Calculated properties

WZrCS [P-6m2], S-site Te (next to 6 Zr), 1 of 8 replaced
functional: DFT (PBE)
near-Fermi-level density of states (DOS, window half-width ≈ 0.4 eV): 0.423 states/eV per atom

HfSiTe [P4/nmm], (100)-oriented surface, film thickness 3.7 Å
functional: DFT (PBE)
surface formation energy: 1.30 J m-2

ordered W0.75Mo0.25Te0.25Se1.75 [Pm]
functional: PBE+D3(BJ)
mean Te–neighbor distance (3 nearest neighbors): 2.793 Å
mean Se–neighbor distance (3 nearest neighbors): 2.564 Å

AlSb
functional: TPSS
average volume per atom: 29.9 A^3/atom
expt.: volume = 28.86 Å³/atom (diffraction)